Computed values

When Ba2TiSe4 (P21/m, #11) is calculated with G0W0 with the Bethe-Salpeter equation (from r2SCAN), the calculated optical gap by G0W0 and the Bethe-Salpeter equation is 2.70 eV, the energy of the lowest direct exciton by G0W0 and the Bethe-Salpeter equation is 2.70 eV and the calculated binding energy of the exciton that the optical gap counts is 0.48 eV.
We ran G0W0 with the Bethe-Salpeter equation (from r2SCAN) on Cd2SiO4 (cadmium orthosilicate) (Fddd, #70) (remark: estimated for the indirect exciton, with the direct one at 3.61 eV) and found that its calculated optical gap by G0W0 and the Bethe-Salpeter equation is 3.47 eV.
When SrCaSi (Pnma, #62) is calculated with G0W0 with the Wannier-Mott model (from r2SCAN) (remark: with the binding by the Wannier-Mott model), the calculated optical gap by G0W0 and the Bethe-Salpeter equation is 0.99 eV and the energy of the lowest direct exciton by G0W0 and the Bethe-Salpeter equation is 1.01 eV.
We ran G0W0 with the Bethe-Salpeter equation (from r2SCAN) on δ-strontium metasilicate and found that its calculated optical gap by G0W0 and the Bethe-Salpeter equation is 6.86 eV, its energy of the lowest direct exciton by G0W0 and the Bethe-Salpeter equation is 6.86 eV and its calculated binding energy of the exciton that the optical gap counts is 0.70 eV.
We ran G0W0 with the Bethe-Salpeter equation (from r2SCAN) on Ba2Sc2O5 (Ima2, #46) and found that its calculated optical gap by G0W0 and the Bethe-Salpeter equation is 4.27 eV, its energy of the lowest direct exciton by G0W0 and the Bethe-Salpeter equation is 4.27 eV and its calculated binding energy of the exciton that the optical gap counts is 0.37 eV.
Experimentally, TiO2 (Pbcn) has a band gap of 3.18 eV (powder, nanostructure, valence-loss EELS and UV-VIS diffuse reflectance). We ran G0W0 with the Bethe-Salpeter equation (from r2SCAN) on columbite titanium dioxide (remark: estimated for the indirect exciton, with the direct one at 3.84 eV) and found that its calculated optical gap by G0W0 and the Bethe-Salpeter equation is 3.76 eV.
When CdSiAsP (I212121, #24) is calculated with G0W0 with the Wannier-Mott model (from r2SCAN) (remark: with the binding by the Wannier-Mott model), the calculated optical gap by G0W0 and the Bethe-Salpeter equation is 1.93 eV and the energy of the lowest direct exciton by G0W0 and the Bethe-Salpeter equation is 1.93 eV.
We ran G0W0 with the Bethe-Salpeter equation (from r2SCAN) on Ca11Al14O32 (C2, #5) and found that its calculated optical gap by G0W0 and the Bethe-Salpeter equation is 5.19 eV, its energy of the lowest direct exciton by G0W0 and the Bethe-Salpeter equation is 5.20 eV and its calculated binding energy of the exciton that the optical gap counts is 0.95 eV.
We ran G0W0 with the Bethe-Salpeter equation (from r2SCAN) on AgSbSeO2F6 (P21/c) and found that its calculated optical gap by G0W0 and the Bethe-Salpeter equation is 2.31 eV, its energy of the lowest direct exciton by G0W0 and the Bethe-Salpeter equation is 2.31 eV and its calculated binding energy of the exciton that the optical gap counts is 2.29 eV.
We ran G0W0 with the Wannier-Mott model (from r2SCAN) on MgCd3Te4 (P-43m) (remark: with the binding by the Wannier-Mott model) and found that its calculated optical gap by G0W0 and the Bethe-Salpeter equation is 2.29 eV and its energy of the lowest direct exciton by G0W0 and the Bethe-Salpeter equation is 2.29 eV.
Measurements on In2S3 (I41/amd) find a band gap of 2.0 eV (β, direct). When In2S3 (indium sulfide) (I41/amd, #141) is calculated with G0W0 with the Wannier-Mott model (from r2SCAN) (remark: with the binding by the Wannier-Mott model), the calculated optical gap by G0W0 and the Bethe-Salpeter equation is 2.01 eV.
We ran G0W0 with the Bethe-Salpeter equation (from r2SCAN) on BaGe2O5 (barium digermanate) (Cmce, #64) and found that its calculated optical gap by G0W0 and the Bethe-Salpeter equation is 4.32 eV, its energy of the lowest direct exciton by G0W0 and the Bethe-Salpeter equation is 4.32 eV and its calculated binding energy of the exciton that the optical gap counts is 0.32 eV.
When indium vanadate-III is calculated with G0W0 with the Bethe-Salpeter equation (from r2SCAN), the calculated optical gap by G0W0 and the Bethe-Salpeter equation is 4.09 eV, the energy of the lowest direct exciton by G0W0 and the Bethe-Salpeter equation is 4.09 eV and the calculated binding energy of the exciton that the optical gap counts is 1.28 eV.
We ran G0W0 with the Bethe-Salpeter equation (from r2SCAN) on ReO2F3 (rhenium dioxide trifluoride) (Cmce, #64) and found that its calculated optical gap by G0W0 and the Bethe-Salpeter equation is 3.43 eV, its energy of the lowest direct exciton by G0W0 and the Bethe-Salpeter equation is 3.43 eV and its calculated binding energy of the exciton that the optical gap counts is 3.73 eV.
We ran G0W0 with the Bethe-Salpeter equation (from r2SCAN) on HfV2O7 (hafnium pyrovanadate) (Pa-3, #205) and found that its calculated optical gap by G0W0 and the Bethe-Salpeter equation is 3.64 eV, its energy of the lowest direct exciton by G0W0 and the Bethe-Salpeter equation is 3.66 eV and its calculated binding energy of the exciton that the optical gap counts is 1.16 eV.
When CaPr2Te4 (I-42d) is calculated with G0W0 with the Wannier-Mott model (from r2SCAN) (remark: with the binding by the Wannier-Mott model; 4f levels left out), the calculated optical gap by G0W0 and the Bethe-Salpeter equation is 2.11 eV and the energy of the lowest direct exciton by G0W0 and the Bethe-Salpeter equation is 2.14 eV.
Measurements on Ge2SeS (alloy, Pnma) find a band gap of 1.38 eV (polarised absorption and photoreflectance). When Ge2SeS (P21/m, #11) is calculated with G0W0 with the Wannier-Mott model (from r2SCAN) (remark: with the binding by the Wannier-Mott model), the calculated optical gap by G0W0 and the Bethe-Salpeter equation is 1.70 eV.
When BaSrO2 (R-3m, #166) is calculated with G0W0 with the Bethe-Salpeter equation (from r2SCAN), the calculated optical gap by G0W0 and the Bethe-Salpeter equation is 4.22 eV, the energy of the lowest direct exciton by G0W0 and the Bethe-Salpeter equation is 4.22 eV and the calculated binding energy of the exciton that the optical gap counts is 0.41 eV.
When Zn3Se2S (Cc) is calculated with G0W0 with the Wannier-Mott model (from r2SCAN) (remark: with the binding by the Wannier-Mott model), the calculated optical gap by G0W0 and the Bethe-Salpeter equation is 2.81 eV and the energy of the lowest direct exciton by G0W0 and the Bethe-Salpeter equation is 2.81 eV.
We ran G0W0 with the Bethe-Salpeter equation (from r2SCAN) on Ba3SiO5 (tribarium silicate) (I4/mcm, #140) and found that its calculated optical gap by G0W0 and the Bethe-Salpeter equation is 5.08 eV, its energy of the lowest direct exciton by G0W0 and the Bethe-Salpeter equation is 5.11 eV and its calculated binding energy of the exciton that the optical gap counts is 0.65 eV.
We ran G0W0 with the Wannier-Mott model (from r2SCAN) on ZnGa2SiAs4 (I-42m, #121) (remark: with the binding by the Wannier-Mott model) and found that its calculated optical gap by G0W0 and the Bethe-Salpeter equation is 1.79 eV and its energy of the lowest direct exciton by G0W0 and the Bethe-Salpeter equation is 1.79 eV.
When Mg2O(SO4) (C2/m) is calculated with G0W0 with the Bethe-Salpeter equation (from r2SCAN), the calculated optical gap by G0W0 and the Bethe-Salpeter equation is 7.41 eV, the energy of the lowest direct exciton by G0W0 and the Bethe-Salpeter equation is 7.42 eV and the calculated binding energy of the exciton that the optical gap counts is 0.91 eV.
We ran G0W0 with the Bethe-Salpeter equation (from r2SCAN) on Ca4ZnO5 (I4, #79) and found that its calculated optical gap by G0W0 and the Bethe-Salpeter equation is 5.11 eV, its energy of the lowest direct exciton by G0W0 and the Bethe-Salpeter equation is 5.18 eV and its calculated binding energy of the exciton that the optical gap counts is 0.36 eV.
We ran G0W0 with the Bethe-Salpeter equation (from r2SCAN) on Zn3(BO3)(PO4) (Pna21) (remark: estimated for the indirect exciton, with the direct one at 5.89 eV) and found that its calculated optical gap by G0W0 and the Bethe-Salpeter equation is 5.67 eV.